First-principles data

compound & space group & case & theory & remark & result & observed \\
\hline
NaAgIn$_2$Se$_4$ & Fmm2 & - & r2SCAN meta-GGA & doubtful: it includes the strain energy of another functional's geometry & relative energy E$_{rel}$ (reference: I-4 ordering) 13.91 meV per atom & - \\
PdNi$_2$Si$_4$ & R-3m & - & mBEEF & doubtful: it includes the strain energy of another functional's geometry & formation energy per atom -0.4 eV per atom & - \\
In$_2$Ga$_2$Te$_3$S & Cm & - & PET-OMAD-S (machine-learned potential) & doubtful: the cells may differ in a second way, such as a distortion that only some of them made, so their differences needn't come from the stated change & volume per atom 27 A^3/atom & - \\
PF$_3$ & Ama2 & - & HLE17 & - & median energy of optical transitions 13.27 eV & - \\
Cu$_3$SbTe$_4$ & Pmm2 & ordered Aem2 structure & HSE06 hybrid DFT & - & electronic density of states near the Fermi level (within about 0.4 eV) 0.315 states/eV per atom & - \\
Sr$_2$YBiO$_2$Te$_3$ & Cm & under biaxial strain of +2.4% in the (001) plane & HSE06 hybrid DFT & - & longest Y bond length in the first coordination shell 2.035 angstrom; lattice strain perpendicular to the (001) planes -1.141 % & - \\
UBa$_2$P$_2$O$_{10}$ & C2/m & - & HISS & - & volume per atom 16 A^3/atom & volume = 15.35 Å³/atom (293 K, diffraction) \\
Fe3Ga2Si4 & Cmcm & - & DFT (PBEsol) & - & lowest optical phonon frequency at Γ (imaginary shown as negative) 107.6 cm-1 & - \\